| crystal | space group | system | theory | remark | atomic volume [Å³ per atom] | experiment |
|---|---|---|---|---|---|---|
| tetragonal Ca1 I2 O2 Ti1 | P4mm | at 2 GPa | LDA | - | 18.7 | - |
| SnSiAs2 | P3m1 | - | LAK | - | 27.5 | - |
| hexagonal La1 Pt5 | P6/mmm | - | PBEsol | - | 18.2 | volume = 18.42 Å³/atom (diffraction) |
| trigonal Mo1 Re1 S2 Se2 | P3m1 | - | optB88-vdW | - | 19.8 | - |
| PtPdSi2 | Pmn21 | - | PET-OMat-S (machine-learned potential) | - | 15.2 | - |
| LiIr2Sn | Fm-3m | - | r2SCAN | - | 14.7 | - |
| Cu | Fm-3m | - | LAK | - | 12.2 | volume = 11.60 Å³/atom (diffraction) |
| orthorhombic O3 Sn2 Zn1 | Cmm2 | - | RPBE | doubtful: it relaxed to a cell whose proportions differ from the given one's by over 8% | 22.3 | - |
| tetragonal I1 La1 S4 Sc2 | P4/mmm | -2% uniaxial strain along [100] | LDA | - | 28.9 | - |
| tetragonal Ca1 O4 Ru1 Sr1 | I4mm | - | MACE-MPA-0 (machine-learned potential) | - | 13.4 | - |
| CSi7 | Amm2 | +1.2% biaxial strain in the (100) plane | r2SCAN | - | 17.7 | - |
| Pd3Ni5 | Pm | +2.4% biaxial strain in the (001) plane | MEAM (force field) | - | 13.0 | - |
| orthorhombic Ba1 Co1 O1 S1 | Cmcm | spins ferromagnetic | PBEsol | - | 18.3 | - |
| orthorhombic B4 Hf3 Ti1 | Cmmm | at 6 GPa | SevenNet-l3i5 (machine-learned potential) | - | 13.1 | - |
| LaGaO3 | Imma | - | PBE | - | 12.2 | LaGaO3 (Pnma): volume = 11.74 Å³/atom (diffraction) |
| rhombohedral Cd1 Pb1 S1 Te1 | R3m | - | PET-OMat-S (machine-learned potential) | - | 27.7 | - |
| cubic Hg1 Pd2 Sb1 | Fm-3m | - | SevenNet-l3i5 (machine-learned potential) | - | 19.0 | - |
| tetragonal CrN (chromium(III) nitride) | I4/mmm | -1.5% biaxial strain in the (001) plane | PBEsol | - | 8.2 | unstrained CrN (Fm-3m): volume = 8.92 Å³/atom (diffraction) |
| hexagonal B4 N3 P1 | P-6m2 | - | GFN1-xTB (tight binding) | doubtful: it relaxed to a cell whose proportions differ from the given one's by over 8% | 10.5 | - |
| beta-Si3N4 | P63/m | - | PBEsol | - | 10.5 | volume = 10.40 Å³/atom (295 K, diffraction) |
| monoclinic Co1 Ge1 Ni3 Si3 | Pm | +2% biaxial strain in the (001) plane | PBEsol | - | 12.3 | - |
| Ga4PAs3 | I-42m | - | LDA | - | 21.7 | - |
| NiAl3 | R-3m | +1.5% uniaxial strain along [0001] | PBE | - | 14.6 | - |
| trigonal Pt2 Se6 V1 | P-3m1 | - | rev-vdW-DF2 | - | 20.8 | - |
| cubic Hf1 O6 Sr2 Ti1 | Fm-3m | -2.4% uniaxial strain along [001] | SevenNet-0+D3(BJ) (machine-learned potential) | - | 12.8 | - |
| orthorhombic Al1 Ga3 P4 | Amm2 | - | PBE | - | 20.9 | - |
| rhombohedral Ba3WO6 (tribarium tungstate) | R-3 | -0.8% biaxial strain in the (0001) plane | CHGNet 0.3.0 (machine-learned potential) | - | 19.2 | - |
| ScInN2 | R-3m | -1.5% uniaxial strain along [0001] | r2SCAN | - | 11.9 | - |
| Au (gold) | - | at 8 GPa | PBEsol | - | 16.3 | Au (Fm-3m) at ambient pressure: volume = 16.88 Å³/atom (293 K, diffraction) |
| tetragonal Fe2 Ni9 Pt1 | P4/mmm | +2% uniaxial strain along [100] | EAM (force field) | - | 11.2 | - |
| Heusler MnRu2Si | Fm-3m | +3% biaxial strain in the (001) plane | PBEsol | - | 12.9 | - |
| orthorhombic N3 Nb1 Ta2 | Imm2 | +1.2% biaxial strain in the (001) plane | MACE-MPA-0 (machine-learned potential) | - | 11.5 | - |